Calculated properties

Mn3SeO6 (space group R-3, rhombohedral); CHGNet 0.3.0 (machine-learned potential); volume 11.8 Å³ per atom
Zr2SnO3 (space group P-6m2, hexagonal); MACE-MPA-0 (machine-learned potential) (remark: doubtful: it relaxed to a cell whose proportions differ from the given one's by over 8%); volume 17.1 Å³ per atom
BaCoFeAs2 (space group I-4m2, tetragonal), biaxial ε∥ = +1%, (001) plane; DFT (PBEsol); density of states within about 0.2 eV of the Fermi level 0.574 states/eV per atom; energy relative to the unstrained cell 1.683 meV/atom; mean in-plane stress, positive in tension 1.516 GPa
HfZrO3Te, nanosheet; DFT-LDA; computed band gap 1.05 eV
K2PtF6 (space group P-3m1, trigonal); HSE06 hybrid DFT; computed band gap 4.70 eV
HfSi3C2Ge2 (space group Cm, monoclinic); DFT (PBE) (remark: doubtful: it includes the strain energy of another functional's geometry); formation energy 0.05 eV per atom
SrPbZr2O6 (space group Pmm2, orthorhombic); mBJ; computed smallest direct gap 4.471 eV
Ga8Se7S (space group P3m1, trigonal); SevenNet-0+D3(BJ) (machine-learned potential) (remark: without LO-TO splitting); highest zone-center phonon 289 cm⁻¹
ScBiAl2O6 (space group R3), -1.6% uniaxial strain along [0001]; PBE0 (remark: doubtful: the step to a band edge, which was taken from another method's bands, may not hold here); computed smallest direct gap 5.006 eV
Pt2SSe3 (space group Pm, monoclinic), Pm-ordered, unlike-pair fraction 33%; r2SCAN+D3(BJ); volume 20.5 Å³ per atom
rhombohedral KNbO3 (space group R3m, rhombohedral), initial space group R3m; DFT (PBEsol); formation energy -2.60 eV per atom; vs measured: KNbO3 (orthorhombic perovskite, Amm2): formation enthalpy -1336 kJ/mol (powder, 298 K, oxide melt solution calorimetry with thermochemical cycle)
cubic BaF2 (space group Fm-3m, cubic), -3% biaxial (110) strain at constant perpendicular cell length; DFT (PBE); mean in-plane stress, positive in tension -4.324 GPa
ZrCuSi2 (space group P4/nmm, tetragonal), biaxial ε∥ = -1%, (001) plane; PET-MAD-S 1.6 (machine-learned potential); volume 15.3 Å³ per atom
CuScO2 (space group R3m, rhombohedral); DFT-LDA; volume 11.9 Å³ per atom; vs measured: CuScO2 (P63/mmc): volume 12.78 Å³/atom (11 K, diffraction)
Li4AgBr5 (space group I4/mmm); PET-MAD-S 1.6 (machine-learned potential); formation energy -1.58 eV per atom
Ba3Zr2S7 (space group I4/mmm); DFT (PBEsol); computed smallest direct gap 0.657 eV; vs measured: Ba3Zr2S7 (P42/mnm): band gap 1.28 eV (single crystal, 295 K, photoluminescence peak)
C14 Laves phase TiFe2 (space group P63/mmc), +1% uniaxial strain along [11-20]; DFT (PBEsol); magnetic moment 0.37 μB per atom
rhombohedral Al4C3 (space group R-3m, rhombohedral), -1% uniaxial deformation along [0001]; DFT (PBEsol); volume 11.4 Å³ per atom; vs measured: unstrained Al4C3 (R-3m): volume 11.42 Å³/atom (diffraction)
HfZrO4 (space group Pmmn, orthorhombic), biaxial ε∥ = +1.6%, (001) plane; MACE-MPA-0 (machine-learned potential); volume 11.8 Å³ per atom
NaBaHfBiO6 (space group F-43m, cubic); DFT (PBE); formation energy -2.18 eV per atom
WMoS4, nanosheet, biaxially strained in plane by +0.5%; DFT (PBE) (remark: doubtful); hole mass (harmonic mean over directions) 2.534 m_e
Rb3FeNi2F9 (space group P63/mmc, hexagonal); r2SCAN meta-GGA; largest spin moment on one atom 3.660 μB
Ga5AlN2P4 (space group Cm, monoclinic); DFT (PBEsol); shortest distance from N to its first shell of neighbours 1.968 Å; longest distance from N to its first shell of neighbours 2.084 Å
RuCoNi2Si8 (space group R3m, rhombohedral); DFT (PBE) (remark: doubtful: it includes the strain energy of another functional's geometry); formation energy -0.34 eV per atom